BeCd3Te4 (space group P-4m2) by PBEsol -> cell volume per atom 31 Å^3/atom
Ag5Co2S4Br (space group Imm2) by PET-OMat-S (machine-learned potential) (remark: doubtful: it relaxed to a cell whose proportions differ from the given one's by over 8%) -> cell volume per atom 19 Å^3/atom
Hf3PtSe8 (space group P-3m1) by r2SCAN+D3(BJ) -> cell volume per atom 24 Å^3/atom
BaSrPb2S4 (space group P2/m) by HSE06 -> cell volume per atom 28 Å^3/atom
Sn2In2Te5 (space group P-3m1) by rev-vdW-DF2 (remark: doubtful: two programs disagree under rev-vdW-DF2) -> cell volume per atom 32 Å^3/atom
CaV2O6 (space group C2/m), +2.4% biaxial strain in the (001) plane by HSE06 -> cell volume per atom 16 Å^3/atom
C10H12N2 (space group P21/c), at 1 GPa by r2SCAN+D3(BJ) -> cell volume per atom 8 Å^3/atom; vs expt.: C10H12N2 (P21/c) at ambient pressure: volume 9.28 Å³/atom (298 K, diffraction)
Ca3BeN2O (space group P4/mmm) by HSE06 -> cell volume per atom 14 Å^3/atom